First-principles data

At the r2SCAN+D3(BJ) level, the (10-10) surface of rhombohedral Ba3Al3SiGe2 [R32] (6.6 Å film) (remark: doubtful: it includes the strain energy of another functional's geometry) shows a surface formation energy of 0.90 J/m2.
According to DFT (LDA), Sn substituting for Ga in GaAl3As4 [Amm2] (1 in 8) has a computed width of the largest electronic gap close to EF of 0.846 eV and a computed E_LUMO − E_HOMO of 0.000 eV. Experiment gives undoped Ga0.25Al0.75As (alloy, F-43m) a band gap of 2.0 eV (300 K, indirect, Schottky barrier photoresponse).
According to HSE06@PBE, the (100) surface of orthorhombic Cd3SSe2 [Imm2] (8.6 Å film) has a computed VBM–CBM gap of 2.26 eV.
According to SevenNet-0 (machine-learned potential), the C_N defect in osbornite (TiN) (1 in 16) has a substitutional energy of 1.59 eV.
At the hybrid DFT (HSE06) level, the neutral Va_As defect (site 3 of 3) in trigonal Al2PAs [P3m1] (48-atom cell) (remark: doubtful) shows a net μ_spin per cell of 0.500 Bohr magnetons and a max. atomic spin moment ms of 0.039 Bohr magnetons.
According to rev-vdW-DF2, trigonal MoSeTe [P-3m1] has a cell length a of 3.419 angstrom and a unit-cell edge length c of 13.56 angstrom.
According to PET-OMat-S (machine-learned potential), the neutral Va_N defect (site 2 of 2) in hexagonal BN [P-6m2] (48-atom cell, B-rich) (remark: doubtful: it includes the strain energy of another functional's geometry) has an energy of formation of 4.47 eV.
According to PBE+D3(BJ), the (100) surface of monoclinic InGaO3 [C2/m] (19.1 Å film) (remark: doubtful: it includes the strain energy of another functional's geometry) has a surface formation energy of 0.72 J/m2.
According to DFT (r2SCAN), orthorhombic Na2TeO3 [Pma2] has a V/N of 15.9 A^3/atom. Experimentally, Na2TeO3 (P21/c) has a volume of 14.67 Å³/atom (diffraction).
At the PBEsol+D3(BJ) level, a 2D sheet of trigonal C2As2Te [P-3m1] (2 layers) shows a cleavage energy Ecl of 0.98 J/m2.
At the DFT (PBEsol) level, the neutral Va_As defect (next to 4 Al) in rhombohedral Ga2Al2As3Sb [R3m] (32-atom cell) shows a computed E_LUMO − E_HOMO of 0.000 eV.
At the DFT (PBEsol) level, the (100) surface of tetragonal BiCuSeO [P4/nmm] (4.0 Å film) (remark: doubtful: it includes the strain energy of another functional's geometry) shows a surface formation energy of 0.63 J/m2.
According to DFT (PBE), the As_Se defect (site 3 of 4) in trigonal Hf2ZrS2Se4 [P3m1] (1 in 16) (remark: doubtful: it includes the strain energy of another functional's geometry) has a substitutional energy of 2.18 eV.
According to DFT (PBEsol), cubic Ga4SbAs3 [P-43m] has an empirically estimated Vickers hardness of 5.692 GPa, a longitudinal sound velocity vl (polycrystalline) of 4.593 km/s, a transverse wave speed cT in a polycrystalline solid of 2.647 km/s and a Debye characteristic temperature from elastic data of 302.8 K.
According to DFT (LDA), a 2D sheet of romarchite (SnO) (3 layers) has a computed VBM–CBM gap of 0.49 eV. In experiments on SnO (P4/nmm), the optical gap is 4.2 eV (nanostructure, 1 layer, electron energy-loss onset).
At the DFT (LDA) level, the (110) surface of orthorhombic SnSi2 [Imma] (9.7 Å film, hydrogen-capped) shows an electron affinity (EA) of 3.83 eV.
According to PBE+D3(BJ), a 2D sheet of monoclinic TiSn2Se6 [C2/m] (2 layers) has a density of states N(E) averaged over approximately EF ± 0.2 eV of 0.239 states/eV per atom.
According to PBE+D3(BJ), BiSb3Se3Te3 [Cm] has a cell length a of 7.237 angstrom, a lattice constant b of 4.177 angstrom and a unit-cell edge length c of 19.48 angstrom.
At the PET-MAD-S 1.6 (machine-learned potential) level, the Zn_In defect in tetragonal Pt5InP [P4/mmm] (1 in 4) shows a substitutional energy of 0.28 eV.
At the PET-OMAD-S (machine-learned potential) level, cubic Mg3La [Fm-3m] shows a VRH shear modulus G of 17.32 GPa, a Young's modulus (Voigt–Reuss–Hill average) of 44.52 GPa, an elastic stiffness c11 of 45.56 GPa, an elastic stiffness c12 of 29.05 GPa, an elastic stiffness c44 of 28.30 GPa and a Poisson's ratio from the Hill-averaged bulk and shear moduli of 0.285.
According to rev-vdW-DF2, a 2D sheet of tetragonal CuSnO2 [P4mm] (3 layers) has a mean distance to the closest neighbouring atom of 2.021 angstrom, a geometric thickness (center to center of the outermost atoms) of 10.50 angstrom and a mean interlayer d-spacing of 4.472 angstrom.
At the rVV10 level, a sheet of Ta3NbS8 [P-3m1] (2 layers) shows a cleavage energy Ecl of 0.48 J/m2.
According to PBE+D3(BJ), I substituting for Te (site 2 of 3) in W4Se5Te3 [P3m1] (11.1% I) (remark: doubtful) has an average of the 3 shortest interatomic distances from the doping site of 2.796 angstrom.
At the WC level, Sb substituting for Mg in MgHg2STe2 [P3m1] (1 in 4) (remark: doubtful: it includes the strain energy of another functional's geometry) shows a substitutional energy of 2.91 eV.